DFT results

formula & space group & case & lab value & functional & remark & highest zone-center phonon frequency [cm⁻¹] \\
\hline
GeSe & - & 2D sheet, +1.5% biaxial strain in its plane & - & PET-OMAD-S (machine-learned potential) & without LO-TO splitting & 234 \\
WSeTe & - & 2D sheet, +2.4% biaxial strain in its plane & - & MACE-MPA-0 (machine-learned potential) & without LO-TO splitting & 253 \\
WS2 & - & 2D sheet, +2% uniaxial strain in its plane, at right angles to a shortest lattice vector & - & Stillinger-Weber (force field) & without LO-TO splitting & 486 \\
Ti2N2ClBr & Pmm2, No. 25 & +1.5% biaxial strain in the (001) plane, other dimensions held & - & PBE+D3(BJ) & without LO-TO splitting & 611 \\
In3GaAs4 & R3m, No. 160 & +1.6% biaxial strain in the (0001) plane, other dimensions held & - & r2SCAN meta-GGA & without LO-TO splitting & 245 \\
CaOsSe3 & I4/mcm, No. 140 & - & - & MACE-MPA-0 (machine-learned potential) & without LO-TO splitting & 235 \\
MnCO3 & R-3c, No. 167 & at 5 GPa & MnCO3 (R-3c) at ambient pressure: highest zone-centre phonon = 1414 cm⁻¹ (single crystal, Raman) & GGA-PBEsol & without LO-TO splitting & 1423 \\
HfO2 & Pca21, No. 29 & - & HfO2 (monoclinic, P21/c): highest zone-centre phonon = 774 cm⁻¹ (highest Raman-active mode, Raman spectroscopy) & GGA-PBE & without LO-TO splitting & 720 \\
Al2Cu & P-3m1, No. 164 & +4.5% biaxial strain in the (11-20) plane, other dimensions held & - & EAM (force field) & doubtful: it relaxed to a cell whose proportions differ from the given one's by over 8%; without LO-TO splitting & 218 \\
HfNbCN & P4/mmm & - & - & PET-MAD-S 1.6 (machine-learned potential) & without LO-TO splitting & 596 \\
pyrochlore Lu2Zr2O7 & Fd-3m & - & - & MACE-MPA-0 (machine-learned potential) & without LO-TO splitting & 761 \\
RuNiCl6 & - & 2D sheet & - & MACE-MPA-0 (machine-learned potential) & without LO-TO splitting & 305 \\
PtCoAl2 & P4/mmm, No. 123 & - & - & GGA-PBE & without LO-TO splitting & 402 \\
Au4C3 & R-3m, No. 166 & - & - & PET-MAD-S 1.6 (machine-learned potential) & without LO-TO splitting & 493 \\
Ge3Si & R3m, No. 160 & -2.4% biaxial strain in the (11-20) plane & - & GFN1-xTB (tight binding) & without LO-TO splitting & 345 \\
Ag2Sc2TeSe3 & Fmm2, No. 42 & - & - & MACE-MPA-0 (machine-learned potential) & without LO-TO splitting & 232 \\